Calculated properties

According to TPSS, a 2D sheet of In2S3 (on the lattice of Sb2S3) has an electron affinity (EA) of 4.04 eV.
According to MACE-MPA-0 (machine-learned potential), a sheet of ZrTe2 (on the lattice of TiTe2) has a minimum optical phonon frequency ω_min at the Γ point (imaginary modes negative) of 92.59 cm^-1.
At the PBE+D3(BJ) level, Al4Te2SeS [P3m1] (on the lattice of Ga4Te2SeS) shows a shear modulus (VRH average) of 19.40 GPa, a modulus of elasticity (Hill average) of 48.65 GPa, an elastic modulus C11 of 80.33 GPa, an elastic modulus C12 of 22.90 GPa and an elastic modulus C13 of 16.51 GPa.
At the DFT (PBEsol) level, Ag2Cu3Ni3Pd4 [#156] shows a highest spin magnetic moment among all atomic sites of 0.738 μB.
According to SevenNet-l3i5 (machine-learned potential), Ta3Nb [Fm-3m] has an average volume per atom of 18.3 Å³/atom.
According to DFT (PBEsol), AlAsGaSb [#156] (at 1 GPa) (remark: without LO-TO splitting) has a maximum zone-center phonon frequency (no LO-TO splitting) of 331 cm^-1.
According to vdW-DF-C09, RuPdNiSi6 [P3m1] has a near-Fermi-level density of states (DOS, window half-width ≈ 0.2 eV) of 0.263 states/eV per atom.
At the DFT (PBE) level, SmCoGa4 [Cmcm] shows a cell length a of 4.151 angstrom, a b of 15.75 angstrom and a lattice constant c of 6.477 angstrom. Experimentally, it has a = 4.125, b = 15.608, c = 6.456 Å (293 K, diffraction, on the paper's own axes).
According to DFT (PBEsol), BaCaO4V [#107] (-3% biaxial strain in the (100) plane) has a lattice constant c of 12.32 angstrom, a ρ of 5.456 g/cm^3, a mean nearest-neighbour distance of 2.057 angstrom, a shortest bond length from Ca to its first coordination sphere of 2.423 angstrom, a maximum distance from Ca to its first-shell neighbors of 2.695 angstrom and an out-of-plane strain normal to (100) of 2.554 %.
According to HSE06 hybrid DFT, Pt2S6Sn [#164] has a calculated minimum direct band gap of 1.704 eV.
According to DFT (PBEsol), Fe3RhN [Pm-3m] has an average volume per atom of 10.8 Å³/atom.
At the DFT (PBE) level, HfWV2O8 [Cmmm] (spins alternating (110) planes) shows an average volume per atom of 11.2 Å³/atom.
At the DFT (PBEsol) level, Ni3Sb [R-3m] shows a near-Fermi-level density of states (DOS, window half-width ≈ 0.2 eV) of 1.524 states/eV per atom, an average Fermi velocity of 1.768 10⁵ m/s, a spin polarization near the Fermi level of -57.99 % and a highest spin magnetic moment among all atomic sites of 0.543 μB.
According to DFT (PBE), In2GeSiO7 [Cm] has a formation energy from the elements of -1.90 eV/atom.
At the PET-MAD-S 1.6 (machine-learned potential) level, β-Sn-type InSb (-0.8% biaxial strain in the (001) plane) shows a ΔE vs. the undeformed cell of 1.202 meV per atom and an average in-plane stress (σxx + σyy)/2 (tensile > 0) of -0.881 GPa.
At the MACE-MPA-0 (machine-learned potential) level, Nb2O6Pb [#146] shows an average volume per atom of 14.5 Å³/atom. As measured, Nb2O6Pb (R3m) has a volume of 13.62 Å³/atom (diffraction).